Simulation summary

We ran r2SCAN+D3(BJ) on a free-standing 2D crystal of Re2SSeTe2 (space group P-1) (2 ML) (remark: doubtful) and found that its me* is 1.53 m₀.
We ran PBEsol on the ordered HgS0.5Se0.5(110) surface (space group I-42d) (film thickness 12.7 Å) and found that its calculated band gap Eg is 0.31 eV.
When zinc-blende InP (space group F-43m) is calculated with HSE06, the calculated max. energy gap near EF is 1.375 eV and the calculated gap between the highest occupied and lowest unoccupied levels is 1.375 eV. In the lab, InP (F-43m) shows a band gap of 1.29 eV (zincblende, 300 K).
We ran r2SCAN on a (100) slab of Ag2ZnIn intermetallic (space group I4/mmm) (film thickness 6.2 Å) and found that its electron work function is 4.24 eV.
We ran SOGGA on a Mg substitutional on Cu in copper mercury gallium telluride CuHg2GaTe4 (space group I-4) (substitution level 1/5) (remark: doubtful) and found that its substitutional energy is -0.83 eV.
We ran PBEsol on a (11-20) slab of HfCu2 intermetallic (space group P6/mmm) (film thickness 10.6 Å) and found that its surface energy σ is 2.25 J m⁻².
We ran PBEsol on a Rb substitutional on K in Be2KBO3F2 (space group R32) (substitution level 1/4) and found that its calculated max. energy gap near EF is 6.128 eV and its calculated gap between the highest occupied and lowest unoccupied levels is 6.128 eV. In the lab, undoped Be2KBO3F2 (R32) shows an optical gap of 8.45 eV (UV absorption edge).
We ran PBEsol on a (010) slab of lanthanum aluminum germanide La3Al4Ge2 (space group C2/m) (film thickness 8.6 Å) and found that its mean nearest-neighbour (NN) spacing is 2.728 Å, its z_max − z_min of the slab's atomic positions is 6.805 Å and its minimum interatomic distance is 2.454 Å.
We ran vdW-DF-cx on a (10-10) slab of Ti3IrCo2 intermetallic (space group P-3m1) (film thickness 3.7 Å) and found that its net magnetization is 0.00 Bohr magnetons per atom.
We ran PET-MAD-S 1.6+D3(BJ) (machine-learned potential) on Sr4Si3GeF4 (space group Pm) and found that its aggregate shear-wave velocity VS is 2.940 km s⁻¹ and its elastic Debye temperature θD is 359.1 K.
We ran vdW-DF2 on As (space group P21/c) and found that its volume is 28.1 Å^3/atom. When As (R-3m) is measured, the volume is 21.52 Å³/atom (299 K, diffraction).
When Au2Ag4In3Sn intermetallic (space group Amm2) is calculated with HSE06, the calculated band gap Eg is 0.00 eV.